According to r2SCAN, Ba4Fe2Se4I5 (I4/m, No. 87) has a formation energy of -1.69 eV/atom.
At the HSE06+D3 level, ZnGaPS (R3m, No. 160) shows a magnetic moment of 0.00 μB/atom.
According to isotropic Eliashberg theory in r2SCAN, CaPd4P2 (P4_2/mnm, No. 136) has a superconducting temperature by isotropic Eliashberg theory of 1.5 K.
Experimentally, Bi3TiNbO9 (Cmc21) has a band gap of 3.1 eV. At the DD-r2SCANH with spin-orbit coupling level, bismuth titanium niobate (P2_1, No. 4) shows a calculated band gap of 3.92 eV.
At the HSE06 level, YTiNbO6 (P21/c) shows a calculated least direct gap of 4.95 eV and a calculated band gap with spin-orbit coupling of 4.95 eV.
According to r2SCAN, ScZr4N5 (I4/m, No. 87) has a resistivity at 300 K of a square wire 8 nm wide in r2SCAN, with any correction for spin-orbit coupling of 19.4 μΩ cm, a Drude lifetime of the electrons at 300 K of 6.16 fs, a phonon-limited resistivity at 77 K by Ziman's formula in r2SCAN, with any correction for spin-orbit coupling of 1.17 μΩ cm, a plasma energy in r2SCAN of 7.23 eV, a rise of the phonon-limited resistivity with temperature at 300 K in r2SCAN, with any correction for spin-orbit coupling of 0.444 % per K and a ratio of the highest to the lowest resistivity by direction in r2SCAN, with any correction for spin-orbit coupling of 1.27.
At the PBEsol, with the gap widened to HSE06's level, Cd2SeS (P3m1, No. 156) shows an electronic permittivity with the gap widened to HSE06's of 5.9 and a static permittivity with the gap widened to HSE06's of 9.7.
At the Boltzmann equation in r2SCAN level, ZnBeSe2 (I-42d, No. 122) shows a share of the lattice thermal conductivity that is tunnelling between modes at 300 K by the Boltzmann equation in r2SCAN of 0.98 %, a ratio of the best direction's lattice thermal conductivity to the worst's at 300 K by the Boltzmann equation in r2SCAN of 1.02, a lattice thermal conductivity in its worst direction at 300 K by the Boltzmann equation in r2SCAN of 17.76 W/(m K), a mean width of the phonons, as a share of their frequency, at 300 K by the Boltzmann equation in r2SCAN of 0.55 %, a mean lattice thermal conductivity at 300 K by the Boltzmann equation in r2SCAN of 17.89 W/(m K) and a mean lattice thermal conductivity in r2SCAN at 300 K in grains of 20 nm of 3.52 W/(m K).
According to r2SCAN, with independent particles, Zr2Co2In (P4/mbm, No. 127) (gap: HSE06, wavelength: 365, period: 100, width: 30, height: 150) has a film's refractive index n at 365 nm of 2.64 and a film's extinction coefficient k at 365 nm of 3.22.
According to HSE06, CdZn4Se5 (I-4m2) has a volume of 24.3 Å³/atom.
At the r2SCAN+rVV10 level, NdScTe3 (Pnma, No. 62) shows a formation energy of -1.43 eV/atom.
At the r2SCAN level, ZrVO4 (C2/c, No. 15) (temperature: 300) shows a share of the heat-carrying phonons' scattering that is by four-phonon collisions at 300 K by the Boltzmann equation in r2SCAN of 3.9 % and a free path beyond which half of the heat is carried at 300 K by the Boltzmann equation in r2SCAN of 29.3 nm.
According to r2SCAN, TaSn2 (Fddd, No. 70) has a density of 10.36 g/cm³, an energy above competing phases of 47 meV/atom, a cohesive energy of 4.82 eV/atom and a states at Fermi level of 0.51 per eV per atom.
When CdTe (F-43m) is measured, the thermal conductivity is 7.5 W/(m K) (300 K). At the Boltzmann equation in PET-MAD, on a structure that the potential relaxed and DFT didn't level, CdTe (F-43m) (temperature: 300, grain: 20) shows a share of the lattice thermal conductivity that is tunnelling between modes at 300 K by the Boltzmann equation in a learned potential of 2.13 %, a share of the heat-carrying phonons' scattering that is by four-phonon collisions at 300 K by the Boltzmann equation in a learned potential of 37.3 %, a free path beyond which half of the heat is carried at 300 K by the Boltzmann equation in a learned potential of 179.8 nm, a lattice thermal conductivity along a at 300 K by the Boltzmann equation in a learned potential of 5.56 W/(m K), a lattice thermal conductivity along b at 300 K by the Boltzmann equation in a learned potential of 5.56 W/(m K) and a lattice thermal conductivity along c at 300 K by the Boltzmann equation in a learned potential of 5.56 W/(m K).
According to PBEsol, Ca3N (P-3m1, No. 164) (wavelength: 1064, thickness: 10) has a least plasma energy over polarisations of 0.67 eV, a ratio of the second-greatest to the greatest of the three principal plasma energies of 1, a reflectance at 1064 nm of 66 %, a plasmonic quality −ε1/ε2 at 1064 nm of 0.40, a lightness L* of 63 and a redness a* of 7.
At the r2SCAN+U level, Ra2Mn(OH)6 (P21/c) shows a bulk modulus of 38 GPa.
According to r2SCAN+U+rVV10, ZnFe2Cl8 (C2/m) has a shear modulus of 12 GPa and a Young's modulus of 31 GPa.
At the r2SCAN level, the (201) face of Y3Hf2N4 (C2/m, No. 12) shows a surface energy of 1.59 J/m2.
At the strained cells' levels (r2SCAN, without spin-orbit coupling) level, BaCaSn (Pnma) (temperature: 900, bands: hse06, carriers: electrons, doping: 19) shows an electrons' deformation potential of 2.8 eV.
At the r2SCAN level, Sc3Pt2In3 (Cmcm) shows a density of 8.64 g/cm³, an energy above competing phases of 158 meV/atom, a cohesive energy of 4.63 eV/atom and a states at Fermi level of 0.54 per eV per atom.
According to r2SCAN, Ti6IrAu (Pm-3, No. 200) (remark: the magnetic order is undecided) has a largest atomic moment of 0.41 μB, a magnetisation of 0.09 T, a size of the spin polarisation at Fermi level of 1 % and a lead of parallel spins over the best other order of -7 meV per magnetic atom.
According to r2SCAN, intrinsic part, bands filled at 300 K, Ta5Ga3 (I4/mcm, No. 140) has a spin Hall conductivity in r2SCAN with the spin along its own flow of 99 ħ/e S/cm and a spin Hall conductivity in r2SCAN of -803 ħ/e S/cm.
As measured, LuVO4 (I41/amd) has a thermal conductivity of 8 W/(m K) (single crystal, along c, undoped, approximate literature average). According to Boltzmann equation in PET-MAD, on a structure that the potential relaxed and DFT didn't, zircon lutetium orthovanadate (temperature: 300) has a mean lattice thermal conductivity at 300 K by the Boltzmann equation in a learned potential of 6.58 W/(m K), a lattice thermal conductivity in its best direction at 300 K by the Boltzmann equation in a learned potential of 8.50 W/(m K), a lattice thermal conductivity in its worst direction at 300 K by the Boltzmann equation in a learned potential of 5.62 W/(m K), a ratio of the best direction's lattice thermal conductivity to the worst's at 300 K by the Boltzmann equation in a learned potential of 1.51, a mean lattice thermal conductivity with one isotope of each element at 300 K by the Boltzmann equation in a learned potential of 6.59 W/(m K) and a mean width of the phonons, as a share of their frequency, at 300 K by the Boltzmann equation in a learned potential of 2.30 %.
At the r2SCAN level, Ti2MnB2 (P4/mbm, No. 127) shows a shear modulus of 196 GPa and a Young's modulus of 462 GPa.